When PrIrPt (Imma) (-1% uniaxial strain along [100]) is calculated with DFT-r2SCAN (remark: doubtful: the cell isn't fully relaxed), the mean density of states in a window of roughly ±0.2 eV centred on E_F is 0.880 states/eV per atom, the spin polarisation of the electronic states near the Fermi level is 35.88 %, the largest atomic spin magnetic moment is 1.990 Bohr magnetons, the total energy per atom referenced to zero strain is 3.949 meV atom⁻¹ and the uniaxial tensile stress (negative in compression) is -3.850 GPa.
We ran DFT (LDA) on Y2Rh4AlGa3 (Amm2, No. 38) and found that its mean density of states in a window of roughly ±0.4 eV centred on E_F is 0.484 states/eV per atom.
When β-cristobalite SiO2 (I-42d, No. 122) ((001) in-plane biaxial strain of +1.6%, no out-of-plane cell relaxation) is calculated with r²SCANh, the calculated band gap E_g is 7.31 eV. When unstrained SiO2 (phase not stated) is measured, the band gap is 9.0 eV (300 K).
When TiO (P-62m) (+4.5% biaxial strain in the (0001) plane) is calculated with DFT-PBEsol, the V/N is 10.7 A^3/atom. Measurements on unstrained TiO (Fm-3m) find a volume of 9.89 Å³/atom (diffraction).
We ran DFT-r2SCAN on Cu2ZnGeTe4 (I-42m) (-4.5% uniaxial strain along [110]) and found that its unit cell dimension a is 5.896 Å, its length of lattice vector c is 12.28 Å, its D_calc is 6.039 g/cm3, its average distance from each atom to its closest neighbor is 2.562 Å, its shortest Ge–neighbor distance in the first coordination shell is 2.623 Å and its first-shell Ge bond distance (max.) is 2.646 Å. In experiments on unstrained Cu2ZnGeTe4 (stannite, I-42m), a = 5.977, c = 11.883 Å (300 K) and the density is 6.067 g/cm³ (300 K, X-ray).
When Cs2MgH4 (I4/mmm) (-1.6% uniaxial strain along [100]) is calculated with DFT-PBEsol, the total energy per atom referenced to zero strain is 0.540 meV atom⁻¹ and the uniaxial tensile stress (negative in compression) is -0.584 GPa.
We ran AM05 on ScNbCo4 (F-43m) (-1% biaxial strain in the (110) plane) and found that its calculated band gap E_g is 0.00 eV.
We ran r²SCAN+D3(BJ)-ATM on alpha-Sr2VO4 and found that its total magnetic moment per atom is 0.14 Bohr magnetons per atom.
When Mn2ZnGaGe2 (Cmcm) is calculated with DFT-HSE06, the calculated band gap E_g is 0.00 eV.
We ran optB86b-vdW on 3R-WS2 (-2.4% strain applied along the [1-100] axis) and found that its softest optical mode frequency at q = 0 (negative if unstable) is 293.0 cm-1.
When MgHfZrPd (P4mm, No. 99) is calculated with SOGGA, the V/N is 19.3 A^3/atom.
We ran DFT-PBEsol on NaGeP (P3m1) and found that its m_e* is 0.25 m0.
We ran DFT-r2SCAN on RbKCa2P2 (P4mm, No. 99) (lattice parameters set to RbKCa2As2 values) and found that its calculated E_g^dir is 2.035 eV.
We ran DFT-r2SCAN on LiHSe (Cc) (-1.6% uniaxial strain along [001]) and found that its V/N is 18.1 A^3/atom.
When Ir4BiSb3P4 (P1, No. 1) is calculated with DFT-HSE06, the IrSbP–IrBiP mixing energy (P21/c endmembers as reference) is 6.273 meV atom⁻¹.
We ran DFT-PBEsol on AuGeAs2 (C2/m, No. 12) ((100) in-plane biaxial strain of +3%, no out-of-plane cell relaxation) and found that its softest optical mode frequency at q = 0 (negative if unstable) is 47.13 cm-1.